crystal	symmetry	system	experiment	theory	result
GeNiPtSi	Pm, monoclinic	-	-	DFT (PBEsol)	unit-cell edge length a 5.421 Å; unit-cell edge length b 3.498 Å; c lattice constant 5.909 Å; density ρ 10.51 g/cm^3; mean nearest-neighbour distance 2.354 Å; cell angle beta (conventional cell) 90.13 degrees
CuAu-ordered GaP0.5As0.5	P-4m2, tetragonal	biaxially strained by -0.5% in the (001) plane	-	DFT (PBE)	unit-cell edge length a 3.957 Å; c lattice constant 5.647 Å; density ρ 4.608 g/cm^3; mean nearest-neighbour distance 2.416 Å; minimum distance from P to its nearest neighbors 2.401 Å; longest P–X distance (X = first-shell neighbor) 2.401 Å
ordered In0.5Ga0.5Se	P4/mmm, tetragonal	biaxially strained by +4.5% in the (001) plane	-	DFT (PBEsol)	unit-cell edge length a 4.152 Å; c lattice constant 5.479 Å; density ρ 6.022 g/cm^3; mean nearest-neighbour distance 2.739 Å; minimum distance from Se to its nearest neighbors 2.739 Å; longest Se–X distance (X = first-shell neighbor) 2.936 Å
barium pernitride (BaN2)	C2/c, monoclinic	uniaxially strained by -3.6% along [100]	BaN2 (C2/c): a = 7.161, b = 4.378, c = 7.219 Å (298 K, powder X-ray diffraction, on the paper's own axes)	DFT (r2SCAN)	unit-cell edge length a 6.907 Å; unit-cell edge length b 4.468 Å; c lattice constant 7.366 Å; density ρ 5.012 g/cm^3; mean nearest-neighbour distance 1.694 Å; minimum distance from Ba to its nearest neighbors 2.644 Å
BaO6PbZr2	P4/mmm, tetragonal	P = 9 GPa	-	DFT (PBEsol)	unit-cell edge length a 4.101 Å; c lattice constant 8.197 Å; density ρ 7.505 g/cm^3; mean nearest-neighbour distance 2.215 Å; minimum distance from O to its nearest neighbors 2.029 Å; longest O–X distance (X = first-shell neighbor) 2.069 Å
orthorhombic La2O5Ti	-	uniaxially strained by -2% along [100]	La2O5Ti (Pnma): a = 10.97, b = 3.93, c = 11.37 Å (diffraction, on the paper's own axes); unstrained La2O5Ti (Pnma): density 5500 kg/m³	DFT (PBE)	unit-cell edge length a 10.84 Å; unit-cell edge length b 3.948 Å; c lattice constant 11.65 Å; density ρ 5.406 g/cm^3; mean nearest-neighbour distance 2.081 Å; minimum distance from La to its nearest neighbors 2.393 Å
BaCr2Zn9	P6/mmm, hexagonal	-	-	DFT (PBE)	unit-cell edge length a 9.112 Å; c lattice constant 3.015 Å
AgCuMn2P2	Pmm2	-	-	DFT (PBEsol)	unit-cell edge length a 3.516 Å; unit-cell edge length b 3.516 Å; c lattice constant 6.417 Å; density ρ 7.186 g/cm^3; mean nearest-neighbour distance 2.308 Å
orthorhombic PtSi	Pnma	-	a = 5.61, b = 3.6, c = 5.95 Å (powder, X-ray diffraction, on the paper's own axes), density 12.4 g/cm³ (MnP type)	DFT (PBE)	unit-cell edge length a 5.657 Å; unit-cell edge length b 3.636 Å; c lattice constant 5.978 Å; density ρ 12.06 g/cm^3; mean nearest-neighbour distance 2.437 Å; minimum distance from Si to its nearest neighbors 2.437 Å
AgBiCu3In	P-6m2, hexagonal	-	-	DFT (PBE)	unit-cell edge length a 4.676 Å; c lattice constant 5.869 Å; density ρ 9.300 g/cm^3; mean nearest-neighbour distance 2.656 Å
tungsten dinitride (WN2)	P-6m2, hexagonal	uniaxially strained by -1% along [1-100]	unstrained WN2 (hexagonal): density 7700 kg/m³	DFT (PBEsol)	unit-cell edge length a 2.876 Å; c lattice constant 3.895 Å; density ρ 12.53 g/cm^3; mean nearest-neighbour distance 1.630 Å; minimum distance from N to its nearest neighbors 1.408 Å; longest N–X distance (X = first-shell neighbor) 1.408 Å
tantala (Ta2O5)	Pmmn, orthorhombic	uniaxially strained by -0.75% along [001]	unstrained Ta2O5 (rhombic): density 8.2 g/cm³	DFT (PBEsol)	unit-cell edge length a 3.849 Å; unit-cell edge length b 13.02 Å; c lattice constant 3.838 Å; density ρ 7.631 g/cm^3; mean nearest-neighbour distance 1.933 Å; minimum distance from Ta to its nearest neighbors 1.904 Å
Ag4BN2Cl	P4/mmm	-	-	DFT (PBEsol)	unit-cell edge length a 4.401 Å; c lattice constant 6.395 Å; density ρ 6.781 g/cm^3; mean nearest-neighbour distance 1.992 Å
niobium(V) oxide (Nb2O5)	Pmm2, orthorhombic	biaxially strained by +3% in the (001) plane	unstrained Nb2O5 (phase not stated): density 4.47 g/cm³ (theoretical (fully dense))	DFT (PBE)	unit-cell edge length a 3.954 Å; unit-cell edge length b 7.638 Å; c lattice constant 6.120 Å; density ρ 4.776 g/cm^3; mean nearest-neighbour distance 1.957 Å; minimum distance from O to its nearest neighbors 1.906 Å
sodium lanthanum titanate (NaLaTi2O6)	P4/mmm, tetragonal	-	-	DFT (PBEsol)	unit-cell edge length a 3.849 Å; c lattice constant 7.789 Å; density ρ 5.090 g/cm^3; mean nearest-neighbour distance 2.075 Å
GeN4SiZn2	Pc, monoclinic	biaxially strained by +1% in the (100) plane	-	DFT (PBE)	unit-cell edge length a 5.135 Å; unit-cell edge length b 6.468 Å; c lattice constant 5.441 Å; density ρ 5.283 g/cm^3; mean nearest-neighbour distance 1.867 Å; minimum distance from Zn to its nearest neighbors 2.047 Å
ordered Ta0.4Nb0.6C	R-3m, rhombohedral	biaxially strained by -1% in the (0001) plane	-	DFT (PBE)	unit-cell edge length a 3.136 Å; c lattice constant 39.09 Å; density ρ 10.48 g/cm^3; mean nearest-neighbour distance 2.224 Å; minimum distance from Nb to its nearest neighbors 2.227 Å; longest Nb–X distance (X = first-shell neighbor) 2.244 Å
antimony(III) telluride (Sb2Te3)	R-3m, rhombohedral	biaxially strained by +2% in the (0001) plane	unstrained Sb2Te3 (R-3m): density 6.44 g/cm³ (298 K); unstrained Sb2Te3 (rhombohedral layered (R-3m), hexagonal cell): a = 4.264 Å	PBE+D3(BJ)	unit-cell edge length a 4.360 Å; c lattice constant 29.18 Å; density ρ 6.496 g/cm^3; mean nearest-neighbour distance 3.054 Å; minimum distance from Te to its nearest neighbors 3.026 Å; longest Te–X distance (X = first-shell neighbor) 3.168 Å
Ag2CuSn	P2_1/m, monoclinic	biaxially strained by +2% in the (001) plane	-	DFT (PBEsol)	unit-cell edge length a 4.976 Å; unit-cell edge length b 4.661 Å; c lattice constant 5.842 Å; density ρ 9.757 g/cm^3; mean nearest-neighbour distance 2.764 Å; minimum distance from Ag to its nearest neighbors 2.730 Å
C2NbSc	R-3m, rhombohedral	-	-	DFT (PBEsol)	unit-cell edge length a 3.175 Å; c lattice constant 15.78 Å; density ρ 5.852 g/cm^3; mean nearest-neighbour distance 2.236 Å; minimum distance from C to its nearest neighbors 2.215 Å; longest C–X distance (X = first-shell neighbor) 2.299 Å
O2PbSn	Cmc2_1, orthorhombic	biaxially strained by +3% in the (001) plane	-	rev-vdW-DF2	unit-cell edge length a 4.938 Å; unit-cell edge length b 5.295 Å; c lattice constant 11.53 Å; density ρ 7.883 g/cm^3; mean nearest-neighbour distance 2.165 Å; minimum distance from Pb to its nearest neighbors 2.291 Å
KBiZr2O6	C2/m	-	-	DFT (PBE)	unit-cell edge length a 11.89 Å; unit-cell edge length b 5.795 Å; c lattice constant 5.941 Å; density ρ 4.670 g/cm^3; mean nearest-neighbour distance 2.110 Å; cell angle beta (conventional cell) 113.9 degrees
Fe2MnNi3	P2/m, monoclinic	biaxially strained by -0.75% in the (001) plane	-	DFT (PBEsol)	unit-cell edge length a 4.285 Å; unit-cell edge length b 2.444 Å; c lattice constant 6.098 Å; density ρ 8.912 g/cm^3; mean nearest-neighbour distance 2.440 Å; minimum distance from Mn to its nearest neighbors 2.444 Å
AlGe2SbTe5	P3m1, trigonal	-	-	rev-vdW-DF2	unit-cell edge length a 4.184 Å; c lattice constant 16.86 Å; density ρ 6.053 g/cm^3; mean nearest-neighbour distance 2.910 Å; minimum distance from Te to its nearest neighbors 2.789 Å; longest Te–X distance (X = first-shell neighbor) 3.231 Å
BeCdP4Si2	I-4, tetragonal	P = 4 GPa	-	DFT (PBE)	unit-cell edge length a 5.316 Å; c lattice constant 10.38 Å; density ρ 3.413 g/cm^3; mean nearest-neighbour distance 2.237 Å
NiZnSn2	P-3m1	-3% biaxial strain in the (0001) plane	-	DFT (PBE)	unit-cell edge length a 4.114 Å; c lattice constant 5.184 Å; density ρ 7.901 g/cm^3; mean nearest-neighbour distance 2.603 Å; minimum distance from Ni to its nearest neighbors 2.592 Å; longest Ni–X distance (X = first-shell neighbor) 2.615 Å
Co2Ge3Sc3	Cmcm, orthorhombic	biaxially strained by +1% in the (001) plane	Co2Ge3Sc3 (Cmcm): a = 4.078, b = 9.93, c = 13.243 Å (diffraction, on the paper's own axes)	DFT (r2SCAN)	unit-cell edge length a 4.050 Å; unit-cell edge length b 9.949 Å; c lattice constant 13.12 Å; density ρ 5.915 g/cm^3; mean nearest-neighbour distance 2.515 Å; minimum distance from Ge to its nearest neighbors 2.316 Å
manganese(II) sulfide (MnS)	R-3m, rhombohedral	biaxially strained by -1.5% in the (10-10) plane	unstrained MnS (Fm-3m): density 4 g/cm³ (green form)	DFT (PBEsol)	unit-cell edge length a 3.591 Å; c lattice constant 8.522 Å; density ρ 4.616 g/cm^3; mean nearest-neighbour distance 2.495 Å; minimum distance from S to its nearest neighbors 2.495 Å; longest S–X distance (X = first-shell neighbor) 2.516 Å
10H-ZnS	P63mc	-	a = 3.824, c = 31.2 Å (10-layer polytype, diffraction); ZnS (α, wurtzite, P63mc): density 4.08 g/cm³	DFT (PBE)	unit-cell edge length a 3.848 Å; c lattice constant 31.45 Å; density ρ 4.011 g/cm^3; mean nearest-neighbour distance 2.357 Å; minimum distance from Zn to any other atom 2.357 Å
CN3Nb4	P3m1, trigonal	biaxially strained by -1.5% in the (0001) plane	-	DFT (PBE)	unit-cell edge length a 3.170 Å; c lattice constant 12.10 Å; density ρ 6.711 g/cm^3; mean nearest-neighbour distance 2.004 Å; minimum distance from Nb to its nearest neighbors 1.975 Å; longest Nb–X distance (X = first-shell neighbor) 2.116 Å
MnTe3Zn2	Cm, monoclinic	uniaxially strained by -0.8% along [100]	-	DFT (PBE)	unit-cell edge length a 7.613 Å; unit-cell edge length b 13.22 Å; c lattice constant 4.332 Å; density ρ 5.263 g/cm^3; mean nearest-neighbour distance 2.679 Å; minimum distance from Te to its nearest neighbors 2.672 Å
Ruddlesden–Popper Li2O7SrTa2	I4/mmm, tetragonal	biaxially strained by +1.2% in the (001) plane	unstrained Li2O7SrTa2 (I4/mmm): a = 3.95, c = 18.2 Å (diffraction)	DFT (PBE)	unit-cell edge length a 4.022 Å; c lattice constant 18.24 Å; density ρ 6.477 g/cm^3; mean nearest-neighbour distance 2.056 Å; minimum distance from Li to its nearest neighbors 2.094 Å; longest Li–X distance (X = first-shell neighbor) 2.094 Å